Simulation summary

When monoclinic Cu2SiS3 (+3% biaxial strain in the (001) plane) is calculated with HSE12, the calculated smallest direct gap is 2.864 eV and the hole mass (harmonic mean over directions) is 0.973 m_e. Experiment gives unstrained Cu2SiS3 (Cc) a band gap of 2.56 eV (powder).
We ran r2SCAN meta-GGA on Sc7Ni2Te2 in Imm2 (+3% uniaxial strain along [100]) and found that its longest distance from Ni to its first shell of neighbours is 3.007 Å and its mean transverse strain is -0.959 %.
We ran DFT (PBEsol) on LaCrC2 in Amm2 (at 2 GPa) and found that its calculated band gap is 0.00 eV.
We ran r2SCAN meta-GGA on Sr2Te3 in P-1 and found that its formation energy is -1.52 eV per atom.